Crystal  Space group  System  expt.  Method  Remark  Result
TlNiAlF6  P312  +3.6% biaxial strain in the (0001) plane  -  GW (G0W0@r2SCAN)  doubtful: the step to a band edge, which was taken from another method's bands, may not hold here  theoretical band-gap energy 7.76 eV
C7H13Cl2N  P212121, #19  at 0.5 GPa  -  HSE06+D3(BJ)  doubtful: the cell isn't fully relaxed  lowest zone-center optical phonon frequency (negative if imaginary) 31.94 1/cm
Hg5Mg2Se7  R-3m, #166  -  -  SevenNet-l3i5 (machine-learned potential)  without LO-TO splitting  ω_max(Γ) 251 1/cm
TaAu6Ni2  C2/m  on the lattice of TaPt6Ni2  -  r²SCAN  -  D(E) averaged from about 0.2 eV below to about 0.2 eV above EF 0.343 states/eV per atom
FeCo4Ni8  C2/m, #12  at 8 GPa  -  PBEsol  -  atomic volume 10.1 Å³/atom
Al2TiO5 (aluminum titanate)  Pnnm, #58  at 20 GPa  -  PBEsol  -  atomic volume 10.5 Å³/atom
ZnSnSe  P3m1  -  -  LDA  -  D(E) averaged from about 0.2 eV below to about 0.2 eV above EF 0.335 states/eV per atom; average Fermi velocity 8.712 10⁵ m/s
TaRhCo4  F-43m  -  -  HSE06  -  total magnetic moment per atom 1.27 Bohr magnetons per atom
ZrAu2Al  Fm-3m, #225  -  -  PBEsol  -  length of lattice vector a 6.574 Å; ρ_calc 11.97 g/cm^3; mean distance to the closest neighbouring atom 2.847 Å
A15 Ti3Ir  -  +1% uniaxial strain along [001]  -  r²SCAN  -  D(E) averaged from about 0.2 eV below to about 0.2 eV above EF 1.242 states/eV per atom; strain energy per atom 0.054 meV per atom; uniaxial tensile stress (negative in compression) 0.299 GPa
Ca3AsClBr2  P4/mmm, #123  -  -  PBEsol  -  VRH shear modulus G 25.20 GPa; polycrystalline Young's modulus (Hill) 62.15 GPa; elastic modulus C11 94.21 GPa; elastic modulus C12 13.01 GPa; elastic modulus C13 11.35 GPa
gamma-MnS  P63mc  at 1 GPa  -  PBEsol+DMFT  not the ground state  theoretical band-gap energy 1.33 eV
CrTe2  Pnnm  -1% biaxial strain in the (001) plane  -  r²SCAN  not the ground state  atomic volume 25.1 Å³/atom
Sr3MgFe2O9  P-3m1, #164  -1.5% biaxial strain in the (0001) plane  -  PBEsol+U  -  maximum site-projected spin moment 3.044 Bohr magnetons
MgHgZnTe3  Imm2, #44  +5.4% shear strain between [010] and [001]  -  r²SCAN  -  theoretical lowest direct bandgap 1.018 eV
Sb2SSe2  P-3m1, #164  -  -  rev-vdW-DF2  -  length of lattice vector a 3.997 Å; cell parameter along the c axis 9.640 Å; ρ_calc 5.397 g/cm^3; mean distance to the closest neighbouring atom 2.824 Å
Sc3Cu2Hg  P4/mmm, #123  -  -  r²SCAN  -  formation energy from the elements -0.36 eV per atom
SrNa2SiTe4  I222, #23  -  -  PBEsol  -  formation energy from the elements -0.77 eV per atom
UMo4C4  I4/m  -  -  SevenNet-l3i5 (machine-learned potential)  -  formation energy from the elements -0.26 eV per atom
Zr2N2Te  Immm, #71  +1% biaxial strain in the (001) plane  -  SOGGA11  -  median photon energy of the optical transitions 3.966 eV; strain energy per atom 2.396 meV per atom; direction-averaged in-plane stress σip (positive for tension) 2.158 GPa
ordered Sn0.5Si0.5O2  Cc, #9  -  -  r²SCAN  -  theoretical lowest direct bandgap 3.876 eV
PdIn  Pm-3m, #221  +1.5% biaxial strain in the (111) plane  -  LAK  -  D(E) averaged from about 0.2 eV below to about 0.2 eV above EF 0.338 states/eV per atom; average Fermi velocity 10.61 10⁵ m/s; direction-averaged in-plane stress σip (positive for tension) 2.334 GPa
COS (carbonyl sulfide)  R3m, #160  at 0.5 GPa  -  HSE06+D3  -  theoretical lowest direct bandgap 6.252 eV
Fe2MnPd  Fm-3m  -  -  revTPSS  -  D(E) averaged from about 0.2 eV below to about 0.2 eV above EF 0.912 states/eV per atom; average Fermi velocity 2.773 10⁵ m/s; degree of spin polarisation around EF -65.27 %; maximum site-projected spin moment 3.085 Bohr magnetons
C6H8In2O4  P-1, #2  -  -  rVV10  without LO-TO splitting  ω_max(Γ) 3262 1/cm
AgCu2AsSe4  P-42m, #111  -  -  MACE-MPA-0 (machine-learned potential)  without LO-TO splitting  ω_max(Γ) 207 1/cm
Mg2Sc3MnS8  R-3m, #166  at 3 GPa  -  rMS-RPBEl  -  theoretical band-gap energy 0.00 eV
Ag2CdPbO4  P2/m, #10  -  -  WC  -  atomic volume 13.7 Å³/atom
Fe9Al2Pt  P-3m1  on the lattice of Fe9Al2In  -  PBEsol+DMFT  -  highest long-lived on-site d-electron moment in the paramagnetic (PM) phase 1.707 Bohr magnetons; maximum instantaneous local moment of a d shell 2.313 Bohr magnetons; effective mass enhancement 4.182
ilmenite-type LiNbO3  R-3  -  volume = 11.26 Å³/atom (diffraction)  r²SCAN  -  atomic volume 11.1 Å³/atom
Sr2Ni2SnSi3  Cm  +0.75% uniaxial strain along [100]  -  HSE06  -  atomic volume 19.7 Å³/atom
MgHg2Zn2Se5  I-4m2  -  -  evGW0@r2SCAN  -  theoretical band-gap energy 1.43 eV